DFT results

[HSE06] Pd8In, (110) film, about 12 Å thick ({100} on the underlying cubic axes), with Pt for the outermost Pd: calculated E_gap = 0.00 eV
[r2SCAN] Ta3Ir [Pm-3n, No. 223]: volume = 17.0 Å³ per atom
[HSE06+D3] W2S3Te [P2/m, No. 10], 2D slab, thickness 1 layer: mean NN distance = 2.441 Å, height difference Δz between the highest and lowest atoms = 3.485 Å, a-axis lattice constant = 3.233 Å, lattice parameter b = 5.559 Å
[LDA] In4GaAl2As7 [R3m, No. 160], neutral Va_Al (site 2 of 2), supercell size: 42 atoms (remark: doubtful): net μ_spin per cell = 0.000 μB, largest on-site spin moment = 0.000 μB
[HISS] Mg4Sc5Al [P4/mmm, No. 123], (110) surface, 7.4 Å thick: DOS within ~0.2 eV of EF = 0.886 states/eV per atom
[r²SCAN+D3(BJ)] ZrBr2I2 [P-1, No. 2], neutral Va_Zr, supercell size: 30 atoms: max. displacement of host atoms = 2.296 Å
[HSE06] RhHg2 [P4/mmm], Zn substituting for Hg, 1 in 16: substitutional energy = -0.28 eV
[HSE06] NbPdSi [Pnma, No. 62], Pb_Nb, Pb doping level: 12.5%: DOS within ~0.4 eV of EF = 0.445 states/eV per atom
[r²SCAN+rVV10] β-B3Si, Cr_B (site 2 of 4), substituted fraction x = 1/24: substitutional energy = 3.98 eV
[r2SCAN] Pt6AuSn [P4/mmm, No. 123], neutral B_i, supercell size: 32 atoms: DOS within ~0.4 eV of EF = 0.766 states/eV per atom
[HSE06] Ta2V6Pd [Immm, No. 71]: E_f = -0.12 eV per atom
[HSE06] Ge5Si3 [P-4m2, No. 115], In_Ge (site 3 of 3), substituted fraction x = 1/20 (remark: doubtful: the k-mesh, or the interpolation on it, may be too coarse): calculated width of the largest electronic gap close to EF = 0.549 eV
[PBEsol] Ga6SbAs5 [P31m, No. 157], (10-10) surface, 6.1 Å thick: IP = 5.20 eV
[r2SCAN] Al2TeSe4 [I4/m, No. 87]: reciprocal of the direction-averaged inverse hole effective mass = 0.951 m₀, modulus of rigidity (Hill average) = 21.46 GPa, E_VRH = 48.38 GPa, elastic stiffness constant C11 = 47.67 GPa, elastic stiffness constant C12 = -8.03 GPa, elastic stiffness constant C13 = 12.61 GPa
[HSE06] Ti5Hf2C2N5 [C2/m], neutral Ti vacancy (site 2 of 3), 42-atom cell, from the pure elements (remark: doubtful: it includes the strain energy of another functional's geometry): ΔEf = 3.90 eV
[r2SCAN] Y3NiSn5 [P-62m], (10-10) surface, 19.9 Å film: DOS within ~0.2 eV of EF = 0.491 states/eV per atom
[r2SCAN] Ag2GeS3 [Cmc2_1, No. 36], Se_S (next to 1 Ge), substituted fraction x = 1/24: a-axis lattice constant = 11.85 Å, lattice parameter b = 7.054 Å, length of lattice vector c = 6.453 Å, mean distance between the dopant and the closest atom = 2.302 Å, change in average atomic volume = 0.512 %
[HSE06] Ga4P3As [P222_1, No. 17], neutral Va_P (site 1 of 3), supercell size: 32 atoms: calculated width of the largest electronic gap close to EF = 0.550 eV, calculated energy separation between the highest filled and lowest empty states = 0.000 eV [measured: GaP0.75As0.25 (alloy, F-43m): band gap = 2.12 eV (300 K, indirect, single-crystal epitaxial film, optical measurement)]
[PBEsol] Sr2BiNbO6 [R3, No. 146], neutral O_i, supercell size: 30 atoms: strong-absorption onset (α = 10 μm⁻¹) = 3.068 eV, R at 589 nm = 19.80 %, RI at 589 nm = 2.587, extinction coefficient at 589 nm = 0.188, RI at 193 nm = 1.993, extinction coefficient at 193 nm = 1.289
[PET-MAD-S 1.6 (machine-learned potential)] Nb3AgHg [Fmm2, No. 42]: Debye temperature from elastic wave velocities = 245.1 K
[r2SCAN] Y4HfRh5 [P4/mmm, No. 123]: DOS within ~0.2 eV of EF = 0.464 states/eV per atom
[PBEsol] La4Ni3O8 [Fmmm], P substituting for O (site 1 of 3), 1 in 16: DOS within ~0.4 eV of EF = 0.428 states/eV per atom, spin polarization near EF = -14.49 %, largest on-site spin moment = 0.325 μB
[r²SCAN+D3(BJ)] BaH5O3Cl [P4/nmm, No. 129], Sr_Ba, substituted fraction x = 1/4: substitutional energy = 0.21 eV
[r²SCAN+SOC] Sc2MoGa5 [I4mm], (100) surface, 15.3 Å film (remark: doubtful: it includes the strain energy of another functional's geometry): surface energy σ = 1.33 J m-2
[LDA] monoclinic caesium tin chloride, (001) surface, 7.7 Å thick: IP = 6.07 eV [measured: CsSnCl3 (Pm-3m): ionisation energy = 6.44 eV (film, UPS aligned with DFT DOS)]
[PBEsol] MgFeRhPt [F-43m]: DOS within ~0.4 eV of EF = 0.872 states/eV per atom, spin polarization near EF = -74.28 %, largest on-site spin moment = 3.243 μB
[HSE06] CsCdBiBr6 [P312, No. 149], (11-20) surface, 10.9 Å thick: E_vac − E_CBM = 3.39 eV
[PBEsol] NbFe2Pd [P4/mmm, No. 123], neutral Fe_Nb, supercell size: 32 atoms: DOS within ~0.4 eV of EF = 0.900 states/eV per atom, spin polarization near EF = -58.86 %, net μ_spin per cell = 28.55 μB, largest on-site spin moment = 2.854 μB
[HSE06] K2Sn2S5 [C2/c, No. 15], neutral Va_S (site 1 of 3), relative to the pure elements, supercell of 36 atoms: ΔEf = 2.09 eV
[HSE06] YSc2RhAl3Si2 [Amm2, No. 38], neutral Y_Al (site 2 of 2), relative to the pure elements, supercell of 36 atoms (remark: doubtful: it includes the strain energy of another functional's geometry): ΔEf = 2.24 eV
[rVV10] germanium(II) selenide (GeSe) [C2/m, No. 12]: volume = 25.2 Å³ per atom [measured: GeSe (Pnma): volume = 22.91 Å³/atom (diffraction)]
[PBEsol+DMFT] MnGa4Al [I4/mcm, No. 140], neutral Al_Mn, supercell size: 24 atoms: largest lasting magnetic moment of any d shell in the paramagnetic regime = 1.515 μB, maximum equal-time d-shell moment = 2.331 μB